First-principles data

Formula	Space group	System	observed	Theory	Remark	Computed band gap [eV]
ZrTaNbMoS8	Pmm2	-	-	r²SCAN	-	0.00
C₃BrN	No. 11	-	-	rev-vdW-DF2	-	3.35
ordered MgS₀.₅Se₀.₅	No. 69	-	-	r²SCAN	-	2.74
Fe2PtGa3	P4/mmm	-	-	LDA	-	0.00
alpha-B2O3	P3121	started as P31	band gap 9.0 eV (α, hexagonal)	LDA	-	6.20
TiMo₃S₂Te₆	No. 156	under an applied pressure of 1.5 GPa	-	M06-SX	-	0.00
CrMnAs₂	No. 31	+1% (100) biaxial strain	-	PBEsol+DMFT	-	0.00
YZnIn	No. 194	-	-	AM05	-	0.00
CaScPb₆	No. 123	-	-	LDA	-	0.00
Y₂Cr₂C₃	No. 12	+1% (001) biaxial strain	-	r2SCAN+rVV10+SOC	-	0.00
Mg₄CdHgSe₆	No. 1	-	-	GW (G0W0 from r2SCAN)	-	2.88
HgB₂C₈N₈	No. 164	under an applied pressure of 1 GPa	-	HSE06+D3	-	6.35
BaPt₂P	No. 141	+4.5% (110) biaxial strain	-	MGGAC	-	0.00
ScNbO₄	No. 65	-	ScNbO4 (monoclinic wolframite-type, P2/c): band gap 4.8 eV (powder, UV-vis diffuse reflectance)	HSE	-	3.65
GaAl₃BAs₅	No. 160	ordered R3m structure with 21% unlike-atom pairs	-	r²SCAN	-	0.47
TaAs	No. 109	-	-	HSE	-	0.00
VNi3Se4	P-42m	+2% biaxial strain in the (001) plane	-	optB88-vdW	-	0.00
AgHg₂GaSe₃S	No. 8	-	-	GW (G0W0 from HSE06)	-	0.71
PdTl₂Br₄Cl₂	No. 139	-	-	GGA-PBEsol	-	0.27
TiSSe	-	two-dimensional crystal, uniaxial ΔL/L0 = +4% along the in-plane direction orthogonal to a shortest lattice vector	-	GGA-PBEsol	-	0.00
LaAg₅S₄	No. 12	-	-	PBE0-1/3	-	2.41
C₁₃H₆F₃I₂N	No. 19	under an applied pressure of 4 GPa	-	r2SCAN+D3(BJ)	doubtful: the cell isn't fully relaxed	1.92
Pb2P3O10	Cm	-	-	vdW-DF-C09	-	0.00
Ca2CdO3	P-3m1	on the lattice of Ca2MgO3	-	GGA-PBEsol	-	2.84